[HSE06, as a correction to r2SCAN+rVV10] ordered CdTe0.5Se0.5 (P-4m2), (112) facet: ionisation energy by HSE06 at the most stable face = 5.88 eV, electron affinity by HSE06 = 4.45 eV
[an optimally tuned hybrid (PBE-based, with a spin-orbit correction)] BiBO3 (P21/c): calculated excess of the least direct gap over the band gap, by the optimally tuned hybrid = 0.09 eV
[r2SCAN] D019 MoRh3, (30-31) facet: work function = 4.9 eV
[r2SCAN, against HSE06's band edges] ordered PbZr0.6Ti0.4O3 (Cm), Al_Ti: defect's donor level, below the conduction-band bottom = 3.35 eV, defect's acceptor level, above the valence-band top = 0.51 eV, defect's deepest level, from the nearer band edge = 0.51 eV, peak of the defect's emission = 2.49 eV, defect's classical barrier to capture = 1.54 eV
[r2SCANh] Ba7MgSn12O32 (Cm): calculated band gap with spin-orbit coupling = 3.44 eV, density = 5.81 g/cm³, energy above competing phases = 74 meV/atom
[HSE06] PdPS (Pbcn): calculated band gap = 1.8 eV; vs experiment: optical gap = 1.38 eV (single crystal, 298 K, optical transmission)
[r2SCAN+rVV10] CsYHgTe3 (Cmcm): formation energy = -1.2 eV per atom
[r2SCAN+U] YTiNbO6 (Pna21): mass that the first step gives off as O2 = 1.6 %
[r2SCAN] Li3Ni2Al4 (P-3m1), (0001) surface, no spin: work function = 2.6 eV
[HSE06] ZnInAsSe (R3m): formation energy = -0.6 eV per atom
[r2SCAN] stannite Cu2ZnSnSe4: density = 5.63 g/cm³, energy above competing phases = 9 meV/atom, cohesive energy = 3.30 eV/atom; vs experiment: density = 5.67 g/cm³ (stannite, 298 K)
[GW (G0W0 from r2SCAN)] alpha-PbF2, start: r²SCAN: calculated band gap = 6.8 eV; vs experiment: PbF2 (CaF2 type, Fm-3m): band gap = 5.0 eV (approximate)
[r2SCAN] L12 TiAl3 (Pm-3m), Ne_i: binding energy of one added Ne atom = -6.60 eV, volume that one added Ne atom takes up = 21.3 Å³, change of the cell's net moment with one Ne atom added = 0.00 μB
[r2SCAN] PtGe2 (Pnnm), silver dissolved at low concentration: heat of solution of Ag = 0.87 eV, heat of solution of Ag at saturation = 0.87 eV, change of volume by one atom of Ag = 4.5 Å³, binding energy of Ag with a vacancy = 0.49 eV
[r2SCAN+rVV10] CuZnAuSnSe4 (I-4), (213) facet: surface energy = 0.5 J/m²
[r2SCAN+U+rVV10] Ca2VO3 (P-3m1), (10-12) facet: ionization energy = 2.0 eV
[r2SCAN+rVV10] Hf2TiN (P63/mmc), (0001) facet: surface energy = 2.2 J/m²
[r2SCAN] FePt5Ga2 (Cmmm): elongation of the equilibrium shape = 1.01, flatness of the equilibrium shape = 1.047, mean surface energy of the equilibrium shape = 1.69 J/m², formation energy of a 5 nm particle = -0.307 eV per atom, sphericity of the equilibrium shape = 0.95
[DD-RSH-CAM with spin-orbit coupling] powellite (CaMoO4): calculated band gap = 6.4 eV; vs experiment: band gap = 3.79 eV (tetragonal scheelite, powder, UV-vis diffuse reflectance)
[a search for surface states (r2SCAN+rVV10)] ordered CuAlTe1.5Se0.5 (C2), face: (1 1 0) (remark: may differ on a face or cut of like energy): calculated part of the gap that surface states fill = 0.00 eV, calculated reach of filled surface states into the gap = 0.00 eV, calculated reach of empty surface states into the gap = 0.00 eV
[r2SCAN] TmAgW2O8 (P2/c): bulk modulus = 110 GPa
[r2SCAN+rVV10, for its lowest face] BaNi2Sn2 (C2/m): surface energy = 0.83 J/m², work function = 3.54 eV
[r2SCAN+rVV10] Zn2TeSe (P-4m2), (112) surface: surface energy = 0.5 J/m²
[LDA] Ta2W5 (R-3m), (10-17) facet: work function = 5.0 eV
[r2SCAN] Mg6AgIn3 (P21/m), (113) facet: work function = 3.9 eV
[HSE06] perovskite LaWN3: electronic permittivity = 10.15, lowest optical vibration at Γ = 89 cm⁻¹, highest vibration at Γ, with the longitudinal shift = 1014 cm⁻¹
[r2SCAN] ZB GaAs, (311) facet: surface energy = 0.9 J/m²; vs experiment: GaAs (F-43m): surface energy = 0.76 J/m² ((110) face, fracture surface energy)
[r2SCAN+D4] Ge5As2Te8 (P-3m1): density = 6.30 g/cm³, energy above competing phases = 46 meV/atom; vs experiment: density = 6.3 g/cm³ (trigonal, X-ray density)
[r2SCAN] Mg5Rh2 (P63/mmc): formation energy = -0.4 eV per atom
[PBEsol] La2Pd4Al3 (Cmce): magnetic moment = 0.0 μB per atom
[r2SCAN+rVV10] MgGeSb2 (I-42d): volume = 31 Å³ per atom
[DD-r2SCANH with spin-orbit coupling] CaSiAsP (I212121): excess of the least direct gap over the band gap by DD-r2SCANH = 0.34 eV